Computed values

When Ir3NiGe4 (No. 6) is calculated with BEEF-vdW (remark: doubtful: it includes the strain energy of another functional's geometry), the enthalpy of formation is -0.28 eV/atom.
When Mg3Ga2O6 (No. 160) is calculated with SevenNet-l3i5 (machine-learned potential), the Voigt–Reuss–Hill shear modulus is 46.42 GPa, the Young's modulus (Voigt–Reuss–Hill average) is 125.4 GPa, the elastic stiffness c11 is 206.2 GPa, the elastic stiffness c12 is 133.8 GPa, the elastic stiffness c13 is 86.83 GPa and the elastic stiffness c33 is 231.4 GPa.
When Ir4HgGa3 (No. 123) is calculated with DFT (PBEsol), the enthalpy of formation is -0.14 eV/atom.
When ZrPd2NiSi4 (No. 6) is calculated with TPSS, the theoretical energy gap is 0.00 eV.
We ran MS-B86bl on RuCu (No. 221) and found that its enthalpy of formation is 0.45 eV/atom.
We ran HSE06 hybrid DFT on BaScSnF (No. 129) and found that its theoretical direct gap Eg,dir is 1.128 eV.
We ran HSE06 hybrid DFT on PbZrO3 (No. 38) (under uniaxial strain of +1.5% in the [001] direction, other dimensions fixed) and found that its average nearest-neighbor distance ⟨dNN⟩ is 2.091 Å, its minimum first-shell coordination distance d_min of Zr is 2.012 Å and its maximum distance from Zr to its first-shell neighbors is 2.250 Å.
We ran vdW-DF2 on NaCu2LaP2 (No. 164) and found that its mean atomic volume is 20.9 Å³/atom.
When Sn2HfBr8 (No. 12) is calculated with vdW-DF2 (remark: doubtful), the mh* (harmonic average over directions) is 1.305 m_e.
We ran r²SCAN+D3(BJ)-ATM on C16H4Cl4N4 (P-1) and found that its mean atomic volume is 12.7 Å³/atom. Experiment gives C16H4Cl4N4 (P-1) a volume of 12.89 Å³/atom (296 K, diffraction).
We ran HSE06+BSE on BaSiO3 (P212121) (at 6 GPa) and found that its index of refraction at 589 nm (excitons included) is 1.813. In experiments on BaSiO3 (P212121) at ambient pressure, the refractive index is 1.67.
When Ta2MoWCo8 (No. 115) is calculated with HSE06 hybrid DFT, the electronic DOS in a window of about ±0.4 eV centered on the Fermi energy is 0.837 states/eV per atom.
We ran r2SCAN meta-GGA on ordered Hf0.5Ti0.5Rh3 (No. 123) (-2.4% isotropic strain within the (001) plane) and found that its unit-cell parameter a is 5.353 Å, its lattice parameter c is 3.951 Å, its D_calc is 12.38 g/cc, its average nearest-neighbor distance ⟨dNN⟩ is 2.651 Å, its minimum first-shell coordination distance d_min of Hf is 2.676 Å and its maximum distance from Hf to its first-shell neighbors is 2.760 Å.
We ran GW (G0W0 from PBE) on Rb5AgO2Te (No. 123) and found that its theoretical direct gap Eg,dir is 2.479 eV.
When Al3Cu3SeS5 (P31m) is calculated with PET-OMat-S (machine-learned potential), the incompressibility is 86 GPa.
We ran r2SCAN meta-GGA on MnCoF6 (No. 148) (remark: not the ground state) and found that its enthalpy of formation is -2.55 eV/atom.